Simulation summary

## InGa3Te2Se2 (P3m1), at 1 GPa
DFT-LDA results
volume: 26.8 Å³/atom

## LuNi$_{2}$ Laves phase (Fd$\bar{3}$m, No. 227)
DFT (PBE) results
volume: 14.8 Å³/atom
experiment: volume 14.81 Å³/atom (diffraction)